Calculated properties

calcium tantalum oxynitride (CaTaO2N) (space group #26) / r²SCAN0 / calculated minimum direct band gap: 3.78 eV; vs experimental value: CaTaO2N (perovskite, Pnma): band gap 2.4 eV
cubic calcium titanium oxide / revPBE / average volume per atom: 11.9 Å³/atom; vs experimental value: CaTiO3 (Pnma): volume 11.17 Å³/atom (298 K, diffraction)
monoclinic zinc tungstate / PBE+D3 / εs: 19.2; vs experimental value: static permittivity 15 (microwave permittivity)
Sr-122 (SrFe2As2) (space group #139) / r2SCAN / formation energy per atom: -0.64 eV per atom
Rb3Ta2AsS11 (space group Cc) / r²SCAN0 / a: 14.561 Å / b: 13.120 Å / c lattice constant: 9.731 Å / ∠(a, c): 98.68 deg
platinum diselenide (PtSe2) (space group #164) / B3LYP (remark: it relaxed far from the starting structure) / calculated minimum direct band gap: 2.44 eV
brucite magnesium dihydroxide / PBE+D3 / ω_max(Γ) with LO-TO splitting: 3744 1/cm
orthorhombic Fe7C3 (space group #62) / HSE06 (remark: it relaxed far from the starting structure; perhaps far from converged in the k-mesh) / elastic modulus C33: 265 GPa / elastic modulus C44: 73.8 GPa / elastic modulus C66: 65.2 GPa
lithium gallium oxide (LiGaO2) (space group #33) / r²SCAN+rVV10 / εs: 6.5; vs experimental value: static permittivity 8.5 (for longitudinal-wave transducer element)
rock-salt niobium monocarbide (space group #225) / r2SCAN / elastic modulus C33: 679 GPa / elastic modulus C44: 182 GPa / elastic modulus C66: 182 GPa; vs experimental value: C44 150 GPa (rock salt, single crystal)
orthorhombic erbium orthoferrite / r²SCAN0 / a: 5.536 Å / b: 7.540 Å / c lattice constant: 5.206 Å; vs experimental value: a = 5.252, b = 5.576, c = 7.579 Å (orthorhombic distorted perovskite, Pbnm setting, diffraction, on the paper's own axes)
hexagonal rhenium diboride (space group #194) / PET-MAD (a learned potential that was trained on r²SCAN), at its own relaxed structure and not DFT's / average volume per atom: 9.1 Å³/atom; vs experimental value: volume 9.08 Å³/atom (diffraction)